Nb5P6 in P63/mcm was studied in PET-MAD-S 1.6 (machine-learned potential), where its mean atomic volume equals 17 Å³ per atom. TiO<sub>2</sub> in P3<sub>2</sub>21 was studied in r2SCAN (remark: without LO-TO splitting), where its highest phonon wavenumber at q = 0 (without LO–TO splitting) equals 989 1/cm. Measurements on TiO2 (rutile, P42/mnm) find a highest zone-centre phonon of 826 cm⁻¹ (Raman). A sheet of AlCl3 (-1% biaxial strain in its plane) was studied in PET-MAD-S 1.6+D3(BJ) (machine-learned potential), where its lowest optical-branch frequency at the BZ center (negative for an imaginary mode) equals 119.1 1/cm. Gd<sub>2</sub>Pt<sub>3</sub>Ga<sub>10</sub> in P4/mbm was studied in PBE+U, where its mean atomic volume equals 18 Å³ per atom. Within rSCAN, Al<sub>3</sub>P<sub>2</sub>Sb in P3m1 (remark: doubtful: it includes the strain energy of another functional's geometry) is found to have a formation enthalpy of -0.5 eV per atom. Within r2SCAN, PdNiGeSi in Pmn2<sub>1</sub> is found to have a mean atomic volume of 14 Å³ per atom. Nb<sub>2</sub>AsP in Pc (uniaxial strain ε = +1% along [010]) was studied in PBE, where its E<sub>strain</sub> equals 1.615 meV atom⁻¹ and its uniaxial stress σ (positive in tension) equals 3.250 GPa. Within revTPSS, Ge<sub>3</sub>SiC<sub>2</sub> in P3m1 (pressure: 8 GPa) is found to have a computed energy gap of 0.0 eV. half-Heusler MgAuSn (pressure: 1.5 GPa) was studied in PBE+D3(BJ), where its mean atomic volume equals 22 Å³ per atom. When MgAuSn (F-43m) at ambient pressure is measured, the volume is 21.95 Å³/atom (diffraction). trigonal Te in P3<sub>1</sub>21 (uniaxial strain ε = -1% along [1-100]) was studied in PBE+D3(BJ), where its unit-cell parameter a equals 4.279 Å, its c-axis lattice parameter equals 5.972 Å, its calculated density equals 6.668 g/cm³, its average distance from each atom to its closest neighbor equals 2.931 Å, its shortest bond length from Te to its first coordination sphere equals 2.931 Å and its d<sub>max</sub> from Te to its first coordination shell equals 2.933 Å. Experimentally, unstrained Te (hexagonal-rhombohedral, metallic, P3121) has a density of 6.24 g/cm³. Experimentally, unstrained Te (trigonal, P3121) has a = 4.46, c = 5.95 Å. AuMnSb in I-4m2 was studied in SCAN, where its magnetic moment per atom equals 0.0 μB per atom. NaNbO<sub>3</sub> in Amm2 (uniaxial strain ε = -3% along [010]) was studied in LDA (VWN), where its computed energy gap equals 2.0 eV. Measurements on unstrained NaNbO3 (Pbcm) find a band gap of 3.48 eV. Within PBEsol, CoCu in Cmmm is found to have a unit-cell parameter a of 2.602 Å, a unit cell dimension b of 4.037 Å, a c-axis lattice parameter of 4.175 Å, a calculated density of 9.273 g/cm³, an average distance from each atom to its closest neighbor of 2.402 Å and a shortest distance between copper and a neighbouring atom of 2.402 Å. SrAl<sub>2</sub>ZrO<sub>6</sub> in P4/mmm was studied in SevenNet-l3i5 (machine-learned potential), where its mean atomic volume equals 10 Å³ per atom. Within PBEsol, HfZrMo<sub>4</sub> in F-43m is found to have a calculated density of 10.23 g/cm³, an average distance from each atom to its closest neighbor of 2.809 Å, a unit-cell parameter a of 7.514 Å and a mean bond length between the Mo site and its 6 nearest neighbours of 2.657 Å. SrPbTi<sub>2</sub>O<sub>6</sub> in Pmm2 was studied in mBJ (remark: doubtful), where its hole effective mass m<sub>h</sub>* harmonically averaged over directions equals 1.642 m_0. Within PBEsol, Hf<sub>3</sub>ZrMoWN<sub>6</sub> in R3 is found to have a mean atomic volume of 11 Å³ per atom. Mg<sub>3</sub>Zn<sub>4</sub>O<sub>7</sub> in Imm2 was studied in MACE-MPA-0+D3(BJ) (machine-learned potential), where its Voigt–Reuss–Hill shear modulus equals 42.39 GPa, its Hill-averaged Young's modulus equals 114.9 GPa, its isotropic Poisson ratio (VRH) equals 0.355, its isotropic aggregate V<sub>P</sub> equals 6.546 km s⁻¹, its isotropic aggregate V<sub>S</sub> equals 3.102 km s⁻¹ and its Debye temperature (elastic) equals 453.6 K. Within HSE06@PBE, 3C-SiC in F-43m (-1% uniaxial strain along [001]) is found to have a computed lowest direct bandgap of 5.754 eV. Experiment gives unstrained SiC (3C, F-43m) a smallest direct gap of 6.0 eV (298 K). Within PBE, wurtzite ZnO (remark: doubtful) is found to have a mean high-frequency relative permittivity of 5.081. Experiment gives it an electronic permittivity of 3.7 (wurtzite, 298 K). K<sub>3</sub>VO<sub>3</sub> in P2<sub>1</sub>3 was studied in r2SCAN, where its magnetic moment per atom equals 0.0 μB per atom. MnCoNi<sub>6</sub> in Pmm2 was studied in r2SCAN, where its magnetic moment per atom equals 1.2 μB per atom. Within LDA, Ti<sub>3</sub>NiSi<sub>4</sub> in Pmc2<sub>1</sub> (+1% (001) biaxial strain) is found to have a density of states N(E) averaged over approximately E<sub>F</sub> ± 0.4 eV of 0.574 states/eV per atom, an E<sub>strain</sub> of 2.018 meV atom⁻¹ and an average in-plane stress (tensile positive) of 2.113 GPa. matlockite-type BaFCl in P4/nmm (+2.4% (001) biaxial strain) was studied in r2SCAN, where its computed lowest direct bandgap equals 6.101 eV. TaNbN<sub>2</sub> in P-6m2 was studied in LDA, where its mean atomic volume equals 11 Å³ per atom. Within HSE06+D3(BJ), InGaPAs in P3m1 (pressure: 3 GPa) is found to have a computed lowest direct bandgap of 0.855 eV. Within r2SCAN, NbRh in Pmma is found to have a unit-cell parameter a of 4.584 Å, a unit cell dimension b of 2.812 Å, a c-axis lattice parameter of 4.886 Å, a calculated density of 10.32 g/cm³ and an average distance from each atom to its closest neighbor of 2.743 Å. Experiment gives it a = 4.51, b = 2.813, c = 4.808 Å (diffraction, on the paper's own axes). NaCl-type LiH (uniaxial strain ε = -3% along [110]) was studied in PBE, where its E<sub>strain</sub> equals 2.628 meV atom⁻¹ and its uniaxial stress σ (positive in tension) equals -3.147 GPa. Re<sub>2</sub>OsB<sub>2</sub> in P4/mbm was studied in PBEsol, where its density of states N(E) averaged over approximately E<sub>F</sub> ± 0.2 eV equals 0.575 states/eV per atom. In<sub>2</sub>NAs in P-4m2 was studied in PET-OMAD-S (machine-learned potential), where its incompressibility equals 82 GPa. Within PBE, RbCa4AsO3 in P-6m2 (-0.8% uniaxial strain along [0001]) is found to have an E<sub>strain</sub> of 0.292 meV atom⁻¹ and a uniaxial stress σ (positive in tension) of -0.358 GPa. SnHfO3 in R-3 was studied in r2SCAN+rVV10, where its unit-cell parameter a equals 5.365 Å, its calculated density equals 6.801 g/cm³, its average distance from each atom to its closest neighbor equals 2.086 Å, its shortest bond length from Sn to its first coordination sphere equals 2.156 Å and its d<sub>max</sub> from Sn to its first coordination shell equals 2.156 Å.